Task: estimate the SevenNet-l3i5 (machine-learned potential) result for tetragonal CaMnF4 (I4/mcm) (+1.2% biaxial strain in the (001) plane).
Answer: ΔE vs. the undeformed cell 1.654 meV atom⁻¹ and mean in-plane normal stress in the tension-positive convention 1.624 GPa

Q: What does PET-OMat-S (machine-learned potential) give for ZrWTe8 (P422)?
A: The incompressibility is 25 GPa.

Task: estimate the LDA result for cubic InN.
Answer: volume per atom 15 A^3/atom
In the lab, InN (P63mc) shows a volume of 15.39 Å³/atom (diffraction).

Task: estimate the LDA result for rock-salt PbTe (+2.4% biaxial strain in the (111) plane).
Answer: a-axis length 6.437 angstrom, volumetric mass density 8.350 g cm⁻³, mean NN distance 3.219 angstrom, minimum first-shell distance around Te 3.219 angstrom, longest Te bond length in the first coordination shell 3.219 angstrom and (111) out-of-plane strain -2.639 %
As measured, unstrained PbTe (Fm-3m) has a = 6.452 Å (300 K) and a density of 8.16 g/cm³ (300 K).